Calculated properties

crystal & space group & system & lab value & theory & result \\
\hline
WMoBi$_{2}$Br$_{2}$ & P$\bar{6}$m2 & - & - & DFT (LDA) & D(E) averaged from about 0.2 eV below to about 0.2 eV above E$_{F}$ 1.118 states/eV per atom; DOS spin polarization near E$_{F}$ 3.12 %; largest atomic spin magnetic moment 0.098 μ_B \\
MgCuAl$_{4}$O$_{8}$ & F$\bar{4}$3m & under uniaxial strain of +2% in the [001] direction & - & MACE-MPA-0 (machine-learned potential) & volume per atom 9.8 Å^3/atom \\
ordered W$_{0.5}$Mo$_{0.5}$Se$_{2}$ & P$\bar{6}$m2 & +1.6% (0001) biaxial strain & - & TASK & effective mass of electrons 0.73 m_e \\
kesterite Cu$_{2}$ZnSnO$_{4}$ & - & - & - & DFT-PBE & volume per atom 13.6 Å^3/atom \\
GeBi$_{2}$Te$_{4}$ & R3m & - & GeBi2Te4 (R-3m): formation enthalpy = -114 kJ/mol & DFT (LDA) & E$_{f}$ -0.15 eV atom⁻¹ \\
PbCl$_{2}$ (plumbous chloride) & - & isolated sheet & - & DFT-PBEsol & ionization potential 7.21 eV \\
antiperovskite tetracobalt nitride & - & - & Co4N (Pm-3m): ordered moment = 1.48 μB (film, for Co, 300 K, XMCD) & DFT-PBE & D(E) averaged from about 0.2 eV below to about 0.2 eV above E$_{F}$ 1.329 states/eV per atom; DOS spin polarization near E$_{F}$ -81.02 %; largest atomic spin magnetic moment 1.946 μ_B \\
CrMoO$_{6}$ & P4/mmm & - & - & LAK & D(E) averaged from about 0.2 eV below to about 0.2 eV above E$_{F}$ 0.426 states/eV per atom \\
Ta$_{3}$V$_{3}$GaGe & R3 & -0.75% (10$\bar{1}$0) biaxial strain & - & DFT-PBEsol & lattice parameter c 8.390 Å; ρ 11.62 g/cm³; ⟨d$_{NN}$⟩ 2.523 Å; min. V–1NN distance 2.444 Å; d$_{max}$ from V to its first coordination shell 3.219 Å; out-of-plane strain ε$_{⊥}$ for the (10$\bar{1}$0) orientation 0.994 % \\
La$_{3}$AlC & Pm$\bar{3}$m & -1.5% (001) biaxial strain & - & DFT-PBE & ρ 5.491 g/cm³; ⟨d$_{NN}$⟩ 2.787 Å; min. C–1NN distance 2.562 Å; d$_{max}$ from C to its first coordination shell 2.624 Å; out-of-plane strain ε$_{⊥}$ for the (001) orientation 0.872 % \\
FePt$_{2}$Ni$_{9}$ & P4/mmm & under uniaxial strain of -2% in the [001] direction & - & EAM (force field) & energy relative to the unstrained structure 1.203 meV/atom; uniaxial stress (tension positive) -1.637 GPa \\
CdHgW$_{2}$O$_{8}$ & P2 & - & - & PBE0@PBE & computed direct gap E$_{g}$,dir 4.852 eV \\